* Ti3AgGa2 [P4/mmm, no. 123]: HSE06 hybrid DFT calculated energy gap 0.00 eV
* HfZr2SiO8 [I-42m, no. 121]: SevenNet-0 (machine-learned potential) cell volume per atom 10.9 Å³/atom
* Ca3S2Se [P-3m1, no. 164], ε_biax = -1.2% in the (10-10) plane: HSE06 hybrid DFT calculated energy gap 3.07 eV
* TiMoS4 [R3m, no. 160], uniaxial [1-100] strain of -1.6%: rVV10 cell volume per atom 18.8 Å³/atom
* AgCo2Al3 [P4/mmm, no. 123]: MS2 density of states within about 0.2 eV of the Fermi energy 0.461 states/eV per atom
* K2TaRuO6 [Fm-3m]: rev-vdW-DF2+SOC calculated energy gap 0.00 eV
* Cs3K2AgSb2 [R-3m, no. 166], -4.5% biaxial strain in (0001), no Poisson relaxation: HSE06 hybrid DFT (remark: without LO-TO splitting) top zone-centre optical mode 176 cm-1
* CaMn2P2 [P-3m1, no. 164], uniaxial [0001] strain of -1.5%: HISS (remark: doubtful) calculated energy gap 0.53 eV
* ScInAlN3 [P3m1, no. 156]: TPSS cell volume per atom 10.9 Å³/atom
* GaAs [P42/mnm], +2.4% biaxial strain in the (001) plane: GW (G₀W₀@HSE06) calculated direct gap E_g,dir 1.363 eV; vs lab value: unstrained GaAs (zincblende, F-43m): band gap 1.42 eV (300 K, spectroscopic ellipsometry)
* InAlPSb [P2221, no. 17]: DFT (PBEsol) bulk modulus B_0 60 GPa
* WRh [Pmma, no. 51]: HISS lowest zone-center optical phonon frequency (negative if imaginary) -55.47 cm-1